DFT results

Cs₂TiW₃O₁₂ in R3m | r2SCAN | formation energy from the elements: -2.56 eV atom⁻¹
InF3 in R-3c | HSE06+D3 | mean atomic volume: 14.8 Å³/atom; vs observed: volume 15.19 Å³/atom (diffraction)